KTbTe4 (space group P4/nbm) was studied in PBEsol, where its volume per atom equals 33.0 Å³/atom. Within r2SCAN, CsCl-type ScPd is found to have a volume per atom of 17.9 Å³/atom. Experiment gives it a volume of 17.69 Å³/atom (diffraction).